formula, symmetry, case, method, remark, result, experiment
Ge1 Ni1 Pd1 Si1(0 1 0) slab, P21/m, 6.9 Å thick layer, r²SCAN+rVV10, -, density of states N(E) averaged over approximately EF ± 0.2 eV 0.437 states/eV per atom, -
BiTeI (bismuth telluride iodide), P3m1, "two-dimensional crystal, 3L", PBE+D3(BJ), doubtful, electron affinity (EA) 3.84 eV, -
In2GaAl2P5, R3m, "(11-20) surface, 6.0 Å film", r²SCAN+SOC, doubtful: it includes the strain energy of another functional's geometry, E_surf 0.88 J/m2, -
As1 Ga1 In3 P3, Cm, -, PBE+rVV10L, doubtful: it includes the strain energy of another functional's geometry, formation energy -0.22 eV/atom, -
Si3C2Ge, I-4m2, "(100) surface, 8.1 Å film", DFT-PBE, -, work function φ 4.58 eV, -
Li2Ag, R3m, -, DFT-PBE, without LO-TO splitting, highest optical phonon frequency at Γ 354 cm⁻¹, -
Ga1 In2 P3(0 1 0) slab, Imm2, 6.1 Å thick layer, DFT-r2SCAN, -, mean nearest-neighbor separation 2.446 Å; height difference between the highest and lowest nuclei in the film 4.312 Å; smallest interatomic separation 2.411 Å, -
diamond cubic silicon, -, "P substitutional, 1/54 substitution", DFT-PBEsol, -, substitutional energy 0.12 eV, -
Cd1 Sb2 Sn1(11-20) slab, R3m, 6.9 Å thick layer, DFT-r2SCAN, -, work function φ 4.94 eV, -
greenockite (cadmium sulphide), -, "Sb substituting for S, 1/18 substitution", DFT-PBEsol, -, lattice parameter along the a axis 4.139 Å; cell length c 6.810 Å; average distance from the dopant site to its 4 nearest neighbors 2.727 Å; relative change in volume per atom 1.780 %, -
Ag9 Ga2 Sn1, P-3m1, -, PET-MAD-S 1.6 (machine-learned potential), -, cell volume per atom 17.7 Å³/atom, -
TiIrO4, Cmmm, "neutral H interstitial, 24-atom cell", DFT-r2SCAN, -, density of states N(E) averaged over approximately EF ± 0.4 eV 0.301 states/eV per atom, -
ordered CaSe0.5Te0.5, R3m, -, DFT-r2SCAN, -, lattice parameter along the a axis 4.804 Å; cell length c 23.84 Å; density ρ 2.998 g cm⁻³; mean nearest-neighbor separation 2.903 Å; smallest interatomic separation 2.846 Å, -
Al1 Nb2, P63/mmc, -, BLYP, -, density of states N(E) averaged over approximately EF ± 0.4 eV 0.736 states/eV per atom, -
Al1 In1 N1 Sb1, P3m1, "neutral In-on-Sb antisite defect, 36-atom simulation cell, with respect to the elemental phases", PET-OMAD-S (machine-learned potential), -, energy of formation 0.78 eV, -
Ge1 Se1 Sn1 Te1(11-20) slab, R3m, 4.2 Å thick layer, HSE06@PBE, -, calculated band-gap energy 1.38 eV, -
AlN, Fm-3m, "(001) surface, 18.2 Å film", MACE-MPA-0 (machine-learned potential), -, E_surf 1.27 J/m2, -
Cu3 Li1(1 0 0) slab, I4/mmm, 5.5 Å thick layer, PBEsol+D3(BJ), doubtful: it includes the strain energy of another functional's geometry, E_surf 2.02 J/m2, -
ordered ThSi0.5Ge0.5, -, "slab cut parallel to the (010) plane, thickness ≈ 12 Å, indices referred to the ordered cell, Sc substituted for the outermost Th", DFT-r2SCAN, -, density of states N(E) averaged over approximately EF ± 0.2 eV 0.772 states/eV per atom, -
L12 Fe3Pd, Pm-3m, "(111) surface, 6.5 Å film", DFT-PBE, "doubtful: differences from other cells or methods may come from unequal k-meshes, smearings or other settings", max. atomic spin moment ms 2.924 μ_B, -
CdI2-type tin(IV) selenide, -, "two-dimensional crystal, 1-layer-thick film", PBEsol+D3(BJ)+SOC, -, electron affinity (EA) 5.25 eV, SnSe2 (P-3m1): electron affinity = 5.18 eV (n-type)
BP, P63/mmc, "sheet, 3 layers", rev-vdW-DF2, without LO-TO splitting, highest optical phonon frequency at Γ 959 cm⁻¹, -
Sb2S3 (antimony sulfide), C2/m, "two-dimensional crystal, 1-layer-thick film", MACE-MPA-0 (machine-learned potential), doubtful: it includes the strain energy of another functional's geometry, formation energy -0.22 eV/atom, -
rhombohedral boron nitride, -, "two-dimensional crystal, 5L", DFT-PBEsol, doubtful, ionization potential 5.38 eV, -
Mo1 Se1 Te1, Pnma, "two-dimensional crystal, 2L", r²SCAN+D3(BJ), -, ionization potential 5.09 eV, -
Co1 Cu1 Sn2(11-20) slab, P-3m1, 8.0 Å thick layer, DFT-PBEsol, -, E_surf 1.35 J/m2, -
Cd1 Mn1 Te2, Cm, "P substituting for Te (next to 1 Cd and 3 Mn), 1/16 substitution", DFT-PBEsol, doubtful, total spin moment per cell 0.118 μ_B; max. atomic spin moment ms 4.066 μ_B, -
Al1 Mn2 Sb1(0 0 1) slab, P21, 9.9 Å thick layer, revPBE, -, work function φ 3.82 eV, -
ordered WGe0.5Si1.5, Pm, "neutral Si-on-W antisite defect (next to 2 Ge and 8 Si), cell size N_atoms = 24", DFT-PBEsol, -, density of states N(E) averaged over approximately EF ± 0.4 eV 0.303 states/eV per atom, -
hexagonal close-packed zirconium(10-10) slab, -, 11.0 Å thick layer, DFT-r2SCAN, -, work function φ 3.83 eV, Zr (P63/mmc): work function = 4.05 eV (thermionic)
ordered Hf0.5Zr0.5Si, P21/m, -, DFT-PBE, -, cell volume per atom 17.5 Å³/atom, -
CaCl2 (calcium chloride), Fm-3m, -, MACE-MPA-0 (machine-learned potential), -, cell volume per atom 25.6 Å³/atom, CaCl2 (Pnnm): volume = 28.09 Å³/atom (diffraction)